Computed values

crystal, space group, case, functional, remark, ω_max(Γ) [cm-1], observed
AgInTe2, I-42m, (110) in-plane biaxial strain of -0.5%, PBEsol, without LO-TO splitting, 213, unstrained AgInTe2 (I-42d): highest zone-centre phonon = 168 cm⁻¹ (far-infrared reflectivity)
MgCd2SeSTe, Cm, -, HSE06, without LO-TO splitting, 330, -